First-principles data

| compound | space group | theory | remark | energy of formation [eV per atom] | experiment |
|---|---|---|---|---|---|
| B2 W0.5Mo0.5 | - | PET-OMAD-S (machine-learned potential) | - | 0.0 | - |
| ordered HfSi0.25Ge0.75S | I-42m | PET-OMAD-S (machine-learned potential) | - | -1.2 | - |
| CuRu3 | P4/mmm | r2SCAN | - | 0.2 | - |
| rock-salt BaSe | Fm-3m | r2SCAN | - | -2.4 | formation enthalpy -89 kcal/mol (298.15 K) |
| CsZnPS4 | I-4 | PBEsol | - | -0.6 | - |
| epsilon-TaN | P-62m | MS2 | doubtful: it includes the strain energy of another functional's geometry | -1.2 | TaN (phase not stated): formation enthalpy -252.3 kJ/mol (298 K) |
| YAlN2 | P3m1 | PBEsol | - | -1.3 | - |
| Hf2TiN3 | P-3m1 | PBE | - | -1.9 | - |
| KS3Br | R3m | PBEsol+D3(BJ) | - | -0.5 | - |
| Y2LuB6 | R-3m | PET-OMAD-S (machine-learned potential) | - | -0.6 | - |
| InAl2AsSb2 | I-4m2 | PW91 | - | -0.2 | - |
| Ru5Rh | R32 | SevenNet-l3i5 (machine-learned potential) | - | 0.0 | - |
| BaSn5 | P6/mmm | LDA | - | -0.3 | - |
| AuZnAs | F-43m | r2SCAN | - | 0.1 | - |
| Ga2AlP2Sb | I-4m2 | LDA | - | -0.3 | - |
| Hf3SiN4 | Pm-3m | PBEsol | - | -1.3 | - |
| Hf2CuAl | Fm-3m | PBE | doubtful: it includes the strain energy of another functional's geometry | -0.2 | - |
| L12 PdAu3 | Pm-3m | PBEsol | - | -0.1 | PdAu3 (alloy, Fm-3m): formation enthalpy -32 kJ/mol (298 K, direct reaction calorimetry) |
| BaAg2S2 | I4/mmm | r²SCAN+rVV10 | doubtful: it includes the strain energy of another functional's geometry | -1.1 | - |
| B2 NiZn | - | PBEsol | - | -0.3 | - |
| CdSe | P63/mmc | LDA | doubtful: it includes the strain energy of another functional's geometry | -0.4 | CdSe (α, P63mc): formation enthalpy -136.6 kJ/mol (298.15 K, emf) |
| InB3P4 | P-4m2 | PET-OMat-S (machine-learned potential) | - | -0.1 | - |
| LiAuGe | P63/mmc | MACE-MPA-0 (machine-learned potential) | - | -0.4 | - |
| ordered In0.25Al0.75Sb0.5As0.5 | P-4m2 | r2SCAN | - | -0.4 | - |